Compound & Symmetry & System & Method & Remark & Result & expt. \\
\hline
(010)-oriented MnP-type CrP surface & - & 6.0 Å slab & MACE-MPA-0 (machine-learned potential) & - & γ$_{surf}$ 1.91 J/m^2 & - \\
TaW2Mo2N5 & P3m1 & O substituting for N (next to 3 Mo and 3 W), 1 in 20 & GGA-PBE & - & substitution energy -0.50 eV & - \\
ordered GaSe$_{0.5}$S$_{0.5}$ & R3m & 2D sheet, 3-layer & PBE+D3(BJ) & - & cleavage energy 0.31 J/m^2 & - \\
(11$\bar{2}$0)-oriented RbAsF$_{6}$ surface & R$\bar{3}$ & 3.9 Å slab & RPBE & - & calculated bandgap 5.43 eV & - \\
BiSbTe$_{3}$ & R3m & Ti replacing Bi, substituted fraction x = 1/7 & PBE+D3(BJ) & - & lattice parameter along the a axis 4.308 Å; unit cell dimension c 29.90 Å; average distance from the dopant site to its 6 nearest neighbors 2.851 Å; change in average atomic volume -1.359 % & - \\
GeSb$_{2}$Se$_{4}$ & R3m & - & DFT-LDA & - & enthalpy of formation -0.23 eV/atom & - \\
YTaO4 & P21 & F substituting for O (next to 2 Ta), 12.5% F & GGA-PBEsol & - & lattice parameter along the a axis 5.237 Å; b lattice parameter 5.215 Å; unit cell dimension c 5.386 Å; average distance from the dopant site to its 2 nearest neighbors 2.224 Å; change in average atomic volume 3.068 % & - \\
CsCl-type RuSi & Pm$\bar{3}$m & Sn replacing Si, substituted fraction x = 1/16 & DFT-LDA & - & electronic DOS in a window of about ±0.4 eV centered on the Fermi energy 0.177 states/eV per atom & - \\
HfIr$_{2}$O$_{8}$W & Pmmm & - & r2SCAN+rVV10 & - & calculated bandgap 0.00 eV & - \\
hexagonal LiO & P63/mmc & - & PBE+D3(BJ) & - & m$_{e}$* 0.92 m₀ & - \\
Li$_{2}$TaNbS$_{6}$ & Pmc2$_{1}$ & W replacing Ta, substituted fraction x = 1/4 & DFT-LDA & doubtful: it includes the strain energy of another functional's geometry & substitution energy 1.66 eV & - \\
Pb$_{4}$SnSe$_{5}$ & C2/m & neutral vacancy on the Pb sublattice (site 2 of 2), relative to the pure elements, supercell of 30 atoms & r2SCAN+SOC & doubtful: it includes the strain energy of another functional's geometry & energy of formation 1.53 eV & - \\
4H-ZnS & - & P replacing S (site 1 of 2), substituted fraction x = 1/16 & GGA-PBEsol & doubtful: the moment doesn't fit the electron count, so bands are partly filled on this k-mesh & net spin magnetic moment per cell 0.555 μB; maximum site-projected spin moment 0.121 μB & - \\
Fe & Fm-3m & (001) surface, 3.6 Å film & MEAM (force field) & - & γ$_{surf}$ 2.30 J/m^2 & Fe (δ, Im-3m): mean surface energy 2.08 J/m² (solid at melting point) \\
(110)-oriented rock-salt SnSe surface & - & 10.5 Å slab & r²SCAN & - & γ$_{surf}$ 0.40 J/m^2 & - \\
TiSiC2 & P63mc & - & PET-OMat-S+D3(BJ) (machine-learned potential) & - & c$_{44}$ 53.43 GPa; VRH Poisson's ratio 0.317; polycrystalline longitudinal elastic wave velocity v$_{l}$ 8.975 km/s; shear sound speed (polycrystalline) 4.645 km/s; Debye temperature derived from elastic moduli 683.6 K & - \\
SnSi$_{3}$SSe$_{7}$ & P1 & - & r²SCAN & - & m$_{e}$* 1.27 m₀ & - \\
(11$\bar{2}$0)-oriented ordered Cd$_{0.5}$Zn$_{0.5}$Se surface & P3m1 & 4.1 Å slab & GGA-PBE & - & calculated direct gap E$_{g}$,dir 2.834 eV & bulk Cd0.5Zn0.5Se (alloy, F-43m): band gap 2.1 eV (experimental value quoted from Adachi's 2009 compilation) \\
ordered Ge$_{0.5}$Si$_{0.5}$O$_{2}$ & P$\bar{4}$2$_{1}$m & Al replacing Si, substituted fraction x = 1/4 & GGA-PBE & - & substitution energy 0.65 eV & - \\
Zr$_{3}$SiO$_{8}$ & P$\bar{4}$3m & vanadium replacing Si, substituted fraction x = 1/4 & GGA-PBEsol & - & net spin magnetic moment per cell 1 μB; maximum site-projected spin moment 0.928 μB & - \\
ordered Mg$_{0.5}$Zn$_{0.5}$O & P3m1 & N replacing O (site 6 of 6), substituted fraction x = 1/18 & GGA-PBE & doubtful: the moment doesn't fit the electron count, so bands are partly filled on this k-mesh & net spin magnetic moment per cell 0.748 μB; maximum site-projected spin moment 0.367 μB & - \\
TaNb3C4 & Pmm2 & Ti substituting for Ta, 1 in 4 & GGA-PBEsol & - & electronic DOS in a window of about ±0.4 eV centered on the Fermi energy 0.244 states/eV per atom & - \\
Ga2TeSe & - & sheet & revPBE+D3(BJ) & doubtful & electron affinity (EA) 3.84 eV & - \\
HfO$_{6}$RuSr$_{2}$ & P4/mmm & - & GGA-PBE & - & electronic DOS in a window of about ±0.4 eV centered on the Fermi energy 0.271 states/eV per atom; spin polarization near the Fermi level -46.16 %; maximum site-projected spin moment 1.393 μB & - \\
(001)-oriented alpha-MoSi$_{2}$ surface & I4/mmm & 7.9 Å slab & PET-OMat-S (machine-learned potential) & - & γ$_{surf}$ 2.11 J/m^2 & - \\
Cd$_{3}$ZnTe$_{2}$Se$_{2}$ & Amm2 & - & r²SCAN & - & mean separation ⟨d⟩ between selenium and its 4 closest neighbors 2.642 Å & - \\
CdO & P4$_{2}$/mnm & - & r²SCAN & - & calculated direct gap E$_{g}$,dir 0.170 eV & CdO (Fm-3m): smallest direct gap 2.28 eV (100 K, thermoreflectance) \\
cubic perovskite YAlO$_{3}$ & - & - & GGA-PBEsol & - & lattice parameter along the a axis 3.679 Å; crystal density 5.464 g/cm^3; average nearest-neighbor distance ⟨d$_{NN}$⟩ 1.992 Å; mean separation ⟨d⟩ between yttrium and its 12 closest neighbors 2.602 Å & YAlO3 (orthorhombic perovskite, Pnma): density 5.35 g/cm³ \\
AlSnN2Br & - & (100) film, about 7 Å thick (on the ordered crystal's own axes), with Cl for the outermost Br & GGA-PBEsol & - & work function Φ 5.40 eV & - \\
(110)-oriented ZrCd$_{2}$ surface & I4/mmm & 6.6 Å slab & GGA-PBEsol & - & average nearest-neighbor distance ⟨d$_{NN}$⟩ 2.990 Å; geometric slab thickness excluding atomic radii 4.489 Å; minimum distance between any two atoms 2.978 Å & - \\
khatyrkite (Al$_{2}$Cu) & - & (101) facet, 9.4 Å slab & r2SCAN+D3(BJ) & - & work function Φ 4.65 eV & - \\
corundum-type Ga$_{2}$O$_{3}$ & - & - & GGA-PBEsol & - & highest phonon frequency at q = 0 for the cell used in the calculation 669.3 1/cm & - \\